Computed values

| Crystal | Space group | System | Method | Calculated direct gap Eg,dir [eV] | measured |
|---|---|---|---|---|---|
| α-MgH₂ | - | - | PBEsol | 4.402 | - |
| ZnGeN₂ | R3̄m | - | PBE0@PBE | 2.940 | ZnGeN2 (Pna21): band gap = 3.4 eV (photoluminescence) |
| defect chalcopyrite CdGa₂S₄ | I4̄ | - | SCAN | 2.724 | smallest direct gap = 3.44 eV (direct, optical absorption) |
| cubic AlP | - | +1.5% biaxial strain parallel to (001) | HSE06@PBE | 3.924 | unstrained AlP (F-43m): smallest direct gap = 3.62 eV (experimental value from Madelung's handbook) |
| zinc-blende BP | - | - | TPSS | 3.703 | BP (F-43m): smallest direct gap = 4.25 eV (film, photo- and electroreflectance) |
| BAlN₂ | P3m1 | - | GLLB-SC | 7.133 | - |
| cubic antiperovskite Ca₃NSb | - | ε_[001] = -1.6%, uniaxial | PBEsol | 0.230 | - |
| KNa₂Sb | Fm3̄m | under an applied pressure of 1.5 GPa | PBE0@PBE | 2.358 | KNa2Sb (Fm-3m) at ambient pressure: band gap = 1.0 eV |